Within DFT (r2SCAN), a Cr_{Cu}^{×} center in Cu2Cr3AsS8 [R-3m, #166] (28-atom supercell, referenced to the pure elements) is found to have an E_form of -0.8 eV.
The (10-10) facet of TiCrAs [P-62m, #189] (t_film = 17.0 Å) was studied in DFT-PBEsol, where its DOS within ~0.2 eV of EF equals 0.659 states/eV per atom, its electron spin polarization in an energy window around EF equals -18.49 % and its highest spin moment of any atom equals 2.165 μB.
Within DFT (LDA), a H_{i}^{×} center in YSc2S3 [P-3m1, #164] (24-atom supercell, referenced to the pure elements) (remark: doubtful: it includes the strain energy of another functional's geometry) is found to have an E_form of 0.1 eV.
The (100) surface of Rb2N3I [P4/mbm] (12.4 Å film) was studied in MS1 (remark: doubtful: it includes the strain energy of another functional's geometry), where its specific surface energy equals 0.2 J/m2.
Within MGGAC, a v_{Pt}^{×} center (next to 2 Mo and 10 Pt) in MoPt5 [P-62m, #189] (36-atom simulation cell) is found to have a DOS within ~0.4 eV of EF of 0.915 states/eV per atom.
Within hybrid DFT (HSE06), a v_{Zn}^{×} center (site 2 of 4) in MgZn2Se2Te [P3m1, #156] (48-atom supercell, referenced to the pure elements) (remark: doubtful: it includes the strain energy of another functional's geometry) is found to have an E_form of 3.8 eV.
Within DFT (LDA), Ti6Sn2Pt [P-62m, #189] (remark: doubtful: it includes the strain energy of another functional's geometry) is found to have a heat of formation of -0.5 eV/atom.
A sheet of Mo2SSe2Te [C2/m] (1 layer) was studied in HSE06+D3, where its calculated energy gap equals 2.0 eV.
Within DFT (r2SCAN), the (11-20) facet of ordered In0.5Al0.5As0.25Sb0.75 [P3m1, #156] (t_film = 8.8 Å) is found to have a mean nearest-neighbour distance of 2.619 angstrom, a film thickness t from the outermost nuclear positions of 7.569 angstrom and a shortest interatomic distance of 2.399 angstrom.
The (1 0 0) facet of Ba2OHI [C2/m, #12] (t_film = 6.1 Å) was studied in HISS, where its calculated minimum direct band gap equals 4.404 eV.
Within DFT (LDA), ordered Ta0.5Nb0.5W2 [P-3m1, #164] (remark: doubtful: it includes the strain energy of another functional's geometry) is found to have a heat of formation of -0.1 eV/atom.
The (10-10) facet of MgScGa [P-62m, #189] (t_film = 12.0 Å) was studied in DFT (r2SCAN), where its mean nearest-neighbour distance equals 2.745 angstrom, its film thickness t from the outermost nuclear positions equals 10.76 angstrom and its shortest interatomic distance equals 2.652 angstrom.
Within DFT-PBEsol, the (0 0 1) facet of Sc2Zr3Ni2 [C2/m, #12] (t_film = 15.0 Å) is found to have a specific surface energy of 2.0 J/m2.
Within SCAN+rVV10, zinc-blende GaP [F-43m] is found to have a calculated largest gap near EF of 1.795 eV and a calculated ε(lowest unoccupied) − ε(highest occupied) of 1.795 eV. In experiments on GaP (F-43m), the band gap is 2.25 eV (zincblende, 300 K).
A Sn_{Ga} center in In2GaTe3 [P-3m1, #164] (1 out of 4) was studied in r2SCAN+rVV10, where its DOS within ~0.4 eV of EF equals 0.429 states/eV per atom.
A v_{Ba}^{×} center (14-fold site) in Ba4CaInAl5 [P-6m2, #187] (44-atom supercell, referenced to the pure elements) was studied in DFT-PBEsol, where its E_form equals 1.9 eV.
Within DFT (LDA), the (101) surface of MoCu [P4/mmm] (8.7 Å film) is found to have a specific surface energy of 2.6 J/m2.
Ti4C3S [P6_3/mmc, #194] was studied in SevenNet-l3i5 (machine-learned potential), where its bulk elastic modulus equals 209 GPa.
Within DFT (r2SCAN), a v_{Te}^{×} center (site 2 of 7) in HgZn6Te7 [P1, #1] (28-atom supercell, referenced to the pure elements) is found to have an E_form of 3.3 eV.
Within hybrid DFT (HSE06), the (1 1 0) facet of Ir3CoSi2 [Pmc2_1, #26] (t_film = 10.4 Å) is found to have a magnetization M of 0.3 μB/atom.
A neutral Sb interstitial in Ga5Al2As6Sb [R3m] (42-atom cell, from the pure elements) was studied in DFT-PBEsol (remark: doubtful: it relaxed to a cell whose proportions differ from the given one's by over 8%), where its E_form equals 3.3 eV.
Within rVV10, a H_{i}^{×} center in RuSn [Pm-3m, #221] (32-atom simulation cell) (remark: doubtful: the moment doesn't fit the electron count, so bands are partly filled on this k-mesh) is found to have a net magnetic moment of the simulation cell (spin only) of 0.878 μB and a highest spin moment of any atom of 0.112 μB.
A v_{Si}^{×} center (site 5 of 5) in Si5C [P2/m, #10] (48-atom simulation cell) was studied in DFT (LDA), where its DOS within ~0.4 eV of EF equals 0.145 states/eV per atom.
Within hybrid DFT (HSE06), the (1 0 0) facet of Pt8PdCu2 [C2/m, #12] (t_film = 13.4 Å) (remark: doubtful: it includes the strain energy of another functional's geometry) is found to have a specific surface energy of 1.9 J/m2.
Ba6ZnHg2In3 [Immm, #71] was studied in DFT-PBEsol, where its bulk elastic modulus equals 27 GPa.
Within DFT (r2SCAN), the (1 1 0) facet of Sc4TiIn5 [P4/mmm, #123] (t_film = 8.8 Å) is found to have an electron spin polarization in an energy window around EF of -40.63 %.
Within r2SCAN+D3(BJ), gallium(II) sulfide [C2/m, #12] is found to have an electron effective mass of 0.32 m₀.
V5IrGa2 [I4/mmm, #139] was studied in SevenNet-0 (machine-learned potential) (remark: doubtful: it relaxed to a cell whose proportions differ from the given one's by over 8%), where its volume per atom equals 14 Å³ per atom.
Within HISS, the (11-20) surface of SrCoSeO6 [P312] (9.7 Å film) is found to have a highest spin moment of any atom of 1.853 μB.
L21 TiPd2In was studied in HISS+SOC, where its DOS within ~0.2 eV of EF equals 0.580 states/eV per atom and its average Fermi velocity equals 4.307 10⁵ m/s.
Within DFT (LDA), SrLa2SnO6 [P21/c] (remark: doubtful: it includes the strain energy of another functional's geometry) is found to have a heat of formation of -3.1 eV/atom.
A sheet of Bi2Se2Te [R3m] (2 layers) was studied in HISS, where its calculated minimum direct band gap equals 1.009 eV. Experimentally, bulk Bi2Se2Te (alloy, R-3m) has a band gap of 0.25 eV (ARPES at 10-80 K).